DFT results

HgZnGe2Bi4 (I-4, no. 82) by HSE06 => formation energy 0.14 eV per atom
In2TlAl2Sb5 (Imm2, no. 44) by r2SCAN+D3(BJ) => volume 32.6 Å³ per atom
Ti4AuZn (P4/mmm, no. 123) by vdW-DF3-opt2 => volume 16.3 Å³ per atom
HfVSi2O7 (C2), at 4.5 GPa by PBEsol => largest spin moment on one atom 2.255 μB
BaMgPd2Cd2 (P-3m1, no. 164) by HSE06 => density of states within about 0.2 eV of the Fermi level 0.335 states/eV per atom, elastic constant C11 74.45 GPa, elastic constant C12 81.00 GPa, elastic constant C13 20.45 GPa, elastic constant C33 67.92 GPa, elastic constant C44 14.23 GPa
AgCu2GaO4 (I-42m, no. 121) by r2SCAN => formation energy -0.95 eV per atom
HfMo2Si2C5 (P3m1, no. 156) by MACE-MPA-0 (machine-learned potential) => volume 12.6 Å³ per atom
LaInOSe2 (Aem2, no. 39) by HSE06 => formation energy -1.95 eV per atom
Rb2PdF2Br2 (Pmm2, no. 25) by r2SCAN+D3(BJ) => static dielectric constant 5.2
KAg2PTe4 (I-42m) by PET-OMat-S+D3(BJ) (machine-learned potential) (remark: doubtful: it relaxed to a cell whose proportions differ from the given one's by over 8%) => volume 30.4 Å³ per atom
In3AlP3As (Amm2, no. 38) by r2SCAN+D3(BJ)-ATM => lowest optical phonon at the zone centre (negative if imaginary) 53.14 cm⁻¹, mean electronic relative permittivity 9.255, long-wavelength refractive index (mean over directions) 3.042
GeSi3 (Cc), +3% uniaxial strain along [100] by GFN1-xTB (tight binding) => density of states within about 0.2 eV of the Fermi level 0.121 states/eV per atom, energy relative to the unstrained cell 5.708 meV/atom, uniaxial stress, positive in tension 2.771 GPa
Rb2CaCl2Br2 (I4/mmm, no. 139) by DD-RSH-CAM => calculated band gap 7.81 eV
CaMg2Ag3 (P4/mmm, no. 123) by WC (remark: doubtful: it includes the strain energy of another functional's geometry) => formation energy -0.26 eV per atom
Sc3ZnAl2 (P4/mmm, no. 123) by r2SCAN+rVV10+SOC => formation energy -0.48 eV per atom
Cs2ZrCl6 (P-3m1, no. 164) by PET-OMAD-S (machine-learned potential) => volume 30.1 Å³ per atom; vs measured: Cs2ZrCl6 (Fm-3m): volume = 31.31 Å³/atom (diffraction)